First-principles data

LDA (VWN) predicts that a 2D sheet of CdCl2 (space group No. 166) (2-layer) has a calculated band gap of 3.46 eV. Experiment gives bulk CdCl2 (R-3m) a band gap of 6.4 eV (single crystal, near-normal-incidence reflectance). DFT (PBEsol) predicts that fluorite-type CoSi2 (space group No. 225) has a density of states within about 0.2 eV of the Fermi level of 0.339 states/eV per atom and a mean Fermi velocity of 7.552 10⁵ m/s.